{"formula": "alpha-HGaO2", "sg": "Pnma", "xc": "HSE06@PBE", "calculated direct band gap [eV]": 5.376, "measured": "HGaO2 (α, Pnma): optical gap 5.27 eV (direct allowed transition, sol-gel dip-coated film on quartz, UV-VIS absorption)"}
{"formula": "zinc-blende AsGa(1 1 0) surface", "sg": "F4̄3m", "case": "12.2 Å thick", "xc": "HSE06@PBE", "calculated direct band gap [eV]": 1.498, "measured": "bulk AsGa (sphalerite, F-43m): band gap 1.43 eV (at Γ)"}
{"formula": "zinc-blende InSb(1 1 0) surface", "case": "9.3 Å thick", "xc": "r2SCAN", "calculated direct band gap [eV]": 1.094, "measured": "bulk InSb (sphalerite, F-43m): band gap 0.18 eV (at Γ)"}
{"formula": "InAlO3", "sg": "C2/m", "case": "(100) surface, 6.3 Å film", "xc": "PBEsol", "calculated direct band gap [eV]": 2.668}
{"formula": "stishovite (SiO2)", "sg": "P42/mnm", "case": "(001) surface, 4.0 Å film", "xc": "HSE06@PBE", "calculated direct band gap [eV]": 4.054, "measured": "bulk SiO2 (P42/mnm): optical gap 8.75 eV (single crystal, 290 K, optical absorption threshold)"}
{"formula": "As₂Te₃", "sg": "C2/m", "case": "two-dimensional structure, layer count 3", "xc": "LDA", "calculated direct band gap [eV]": 0.524, "measured": "bulk As2Te3 (C2/m): band gap 1.0 eV (298 K)"}
{"formula": "Al₂GaLi₃O₆(0 1 0) surface", "sg": "C2/m", "case": "12.8 Å thick", "xc": "HSE06@PBE", "calculated direct band gap [eV]": 5.173}
{"formula": "c-BP(1 1 0) surface", "case": "11.3 Å thick", "xc": "LDA", "calculated direct band gap [eV]": 1.002, "measured": "BP (F-43m): smallest direct gap 4.25 eV (film, photo- and electroreflectance)"}
{"formula": "Bi₂GeS₂Te₂", "sg": "R3m", "case": "two-dimensional structure, layer count 2", "xc": "PBE", "calculated direct band gap [eV]": 0.548}
{"formula": "SSeSn", "sg": "P3m1", "case": "two-dimensional structure, layer count 2", "xc": "PBE+D3(BJ)", "calculated direct band gap [eV]": 1.202}
{"formula": "AsHgK(112̄0) surface", "sg": "P6₃/mmc", "case": "4.5 Å thick", "xc": "PBEsol", "calculated direct band gap [eV]": 1.099, "measured": "bulk AsHgK (P63/mmc): band gap 0.14 eV (single crystal, thermal activation fit of resistivity)"}
{"formula": "diamond cubic Si(1 1 1) surface", "sg": "Fd3̄m", "case": "film thickness: 15.7 Å, termination: H", "xc": "HSE06@PBE", "calculated direct band gap [eV]": 2.390, "measured": "bulk Si (Fd-3m): smallest direct gap 3.4 eV (300 K)"}
{"formula": "w-BN", "sg": "P63mc", "case": "(11-20) surface, 5.1 Å film", "xc": "PBEsol", "calculated direct band gap [eV]": 3.850, "measured": "BN (hexagonal (layered), P63/mmc): smallest direct gap 6.42 eV (film, 300 K, photocurrent excitation spectroscopy)"}
{"formula": "InS", "sg": "R3m", "case": "two-dimensional structure, layer count 4", "xc": "r2SCAN+D4", "calculated direct band gap [eV]": 1.399, "measured": "bulk InS (β, orthorhombic): smallest direct gap 2.58 eV"}
{"formula": "PtS₂", "sg": "P3̄m1", "case": "two-dimensional structure, layer count 2", "xc": "HSE06", "calculated direct band gap [eV]": 1.897}
{"formula": "BaZnO2", "sg": "P3121", "case": "(10-10) surface, 17.0 Å film", "xc": "PBEsol", "calculated direct band gap [eV]": 2.095}
{"formula": "α-CdSO4", "sg": "Pmn21", "case": "(100) surface, 9.8 Å film", "xc": "HSE06@PBE", "calculated direct band gap [eV]": 5.207}
{"formula": "PdSeS", "sg": "P21/c", "case": "(010) surface, 8.5 Å film", "xc": "vdW-DF2", "remark": "doubtful: the gap is so narrow that the bands may be crossed or inverted", "calculated direct band gap [eV]": 0.489, "measured": "bulk PdSeS (alloy, Pbca): band gap 0.65 eV"}
{"formula": "double perovskite Ba₂MoO₆Zn(1 1 0) surface", "case": "5.8 Å thick", "xc": "PBE", "calculated direct band gap [eV]": 2.275}
{"formula": "Ga₂SeTe", "sg": "R3m", "case": "two-dimensional structure, 1L nanosheet", "xc": "HSE06@PBE", "calculated direct band gap [eV]": 1.921, "measured": "GaTe0.5Se0.5 (alloy, monoclinic, C2/m): band gap 1.8 eV (nanostructure, photoluminescence)"}
{"formula": "CdMgTe₂(112̄0) surface", "sg": "P3m1", "case": "4.6 Å thick", "xc": "PBE0@PBE", "calculated direct band gap [eV]": 4.056}
{"formula": "YScInN3", "sg": "I4mm", "case": "(110) surface, 4.7 Å film", "xc": "PBEsol", "calculated direct band gap [eV]": 0.605}
{"formula": "SnHfS3", "sg": "Pnma", "case": "(010) surface, 7.4 Å film", "xc": "HSE06", "calculated direct band gap [eV]": 2.312}
{"formula": "Mg₃SSe₂", "sg": "Cmc2₁", "xc": "HSE06@PBE", "calculated direct band gap [eV]": 3.802}